| crystal | symmetry | case | functional | remark | mean atomic volume [Å3/atom] | experiment |
|---|---|---|---|---|---|---|
| PbIn2S2Te2 | R3m | - | vdW-DF3-opt2 | - | 27.3 | - |
| PbGe | Pmma | - | PBEsol | doubtful: it relaxed to a cell whose proportions differ from the given one's by over 8% | 31.4 | - |
| RaMgPH | P3m1 | ε_biax = +1% in the (0001) plane | PET-MAD-S 1.6+D3(BJ) (machine-learned potential) | - | 23.2 | - |
| L21 MnCo₂Si | - | - | r2SCAN-L | - | 11.0 | volume = 11.09 Å³/atom (diffraction) |